- HfZr2N3 (space group Immm, no. 71), (001) surface plane, 4.8 Å film: DFT (PBEsol) average distance from each atom to its closest neighbor 2.198 Å, z_max − z_min of the slab's atomic positions 3.036 Å, shortest interatomic distance 2.189 Å
- KCu4S3 (space group P4/mmm): DFT (PBEsol) N(E) within ~0.4 eV of E_F 0.500 states/eV per atom
- 3C-silicon carbide (space group F-43m, no. 216), (110) surface plane, 4.6 Å film, hydrogen-capped: DFT-LDA theoretical band-gap energy 2.57 eV [experimental value: bulk SiC (F-43m): band gap = 2.3 eV]
- NbWMo (space group Fmm2), (010) surface, 4.5 Å film: MACE-MPA-0 (machine-learned potential) surface energy γ 2.56 J m-2